La2CdMoO6 in R-3, No. 148 was studied in MACE-MPA-0 (machine-learned potential), where its V/N equals 14.3 Å3/atom.
NaCl-type BaS (pressure: 1.5 GPa) was studied in PET-OMat-S (machine-learned potential), where its V/N equals 32.5 Å3/atom. When BaS (Fm-3m) at ambient pressure is measured, the volume is 32.58 Å³/atom (diffraction).
Cd8Se3Te5 in Pm, No. 6 (54% unlike-species pairs, Pm ordering) was studied in DFT-LDA, where its V/N equals 30.9 Å3/atom.
GaAl2As3 in Imm2 (at 1.5 GPa) was studied in PET-OMAD-S+D3(BJ) (machine-learned potential), where its V/N equals 21.7 Å3/atom.